DFT results

With HSE06, we obtain for cubic Hf₄N (Pm3̄m, no. 221) a lowest optical phonon at the zone centre (negative if imaginary) of 84.07 cm⁻¹.

Calculations on tetragonal NiNb (P4/mmm, no. 123) (constrained to the VNi lattice) with PET-OMat-S (machine-learned potential) yield a lowest optical phonon at the zone centre (negative if imaginary) of 249.4 cm⁻¹.

Calculations on tetragonal Bi₄Pb₂ZnCd (I4̄, no. 82) with PET-OMAD-S (machine-learned potential) yield an energy of formation of 0.18 eV/atom.

With MGGAC, we obtain for monoclinic GaInAg₂F₆ (C2/m, no. 12) a mean electron mass of 0.63 m_e.

Calculations on rhombohedral CsAsSTe (R3m, no. 160) with PBEsol yield a lowest optical phonon at the zone centre (negative if imaginary) of 34.19 cm⁻¹, a mean electronic relative permittivity of 12.61 and a long-wavelength refractive index (mean over directions) of 3.551.

With r2SCAN, we obtain for tetragonal CuHfY (P4/nmm, no. 129) a density of 8.251 g/cm³, a mean distance to the nearest neighbour of 2.680 Å, a lattice constant a of 4.476 Å, a lattice constant c of 6.648 Å and a mean distance from the Hf site to its 4 nearest neighbours of 2.667 Å.

Calculations on tetragonal InAgSiSe₄ (I4̄, no. 82) with PET-OMat-S (machine-learned potential) yield an elastic constant C44 of 21.58 GPa, a Poisson's ratio (Hill average) of 0.249, a longitudinal speed of sound in a polycrystal of 3.119 km/s, a transverse speed of sound in a polycrystal of 1.804 km/s and an elastic Debye temperature of 199.0 K.

With r2SCAN, we obtain for monoclinic CsC₂O₂ (C2/m, no. 12) a volume of 18.9 Å³/atom.

Calculations on trigonal vanadium ditelluride (P3̄m1, no. 164) with HISS yield a calculated band gap of 0.00 eV.

Calculations on cubic Mn₄ZrTa (F4̄3m, no. 216) (constrained to the HfZrMn₄ lattice) with r2SCAN-L yield a net moment of 0.81 μB/atom.

Calculations on cubic GaAuHf (F4̄3m, no. 216) with r2SCAN yield an elastic constant C44 of 78.65 GPa, a Poisson's ratio (Hill average) of 0.313, a longitudinal speed of sound in a polycrystal of 4.199 km/s, a transverse speed of sound in a polycrystal of 2.189 km/s and an elastic Debye temperature of 268.7 K.

With PBEsol, we obtain for orthorhombic TaCu₃S₂Te₂ (Cmm2, no. 35) (+1.5% [010] uniaxial strain) a volume of 22.8 Å³/atom.

As measured, KTaO3 (Pm-3m) has a smallest direct gap of 4.15 eV (295 K, spectroscopic ellipsometry). With DD-r2SCANH, we obtain for perovskite potassium tantalate a calculated smallest direct gap of 4.660 eV.

With BLYP, we obtain for Cd3Sn3BiAs2Sb3 (Cm) a density of states within about 0.4 eV of the Fermi level of 0.181 states/eV per atom.

With HSE03, we obtain for tetragonal Sc₂Te (P4/nmm, no. 129) (remark: doubtful: it relaxed to a cell whose proportions differ from the given one's by over 8%; without LO-TO splitting) a top optical phonon of 224 cm-1.

With PET-OMat-S (machine-learned potential), we obtain for tetragonal InTi₂LuC (P4/mmm, no. 123) an elastic constant C44 of 66.95 GPa, a Poisson's ratio (Hill average) of 0.213, a longitudinal speed of sound in a polycrystal of 5.538 km/s, a transverse speed of sound in a polycrystal of 3.346 km/s and an elastic Debye temperature of 425.0 K.